Calculated properties

Crystal	Symmetry	Case	Theory	Calculated minimum direct band gap [eV]	experiment
Sr2GeO2Te2	C2/m, monoclinic	3 GPa	r2SCAN	1.046	-
Ag3PS4	Pmn21, orthorhombic	uniaxial [010] strain of -1.2%	HSE06	2.224	unstrained Ag3PS4 (Pmn21): optical gap = 2.43 eV (at room temperature, by diffuse reflectance)
CsLiTeBr4Cl2	C2, monoclinic	8 GPa	sX-LDA	2.712	-
Sn2PtS3Se3	P3m1, trigonal	uniaxial [1-100] strain of +1%	LDA	1.034	-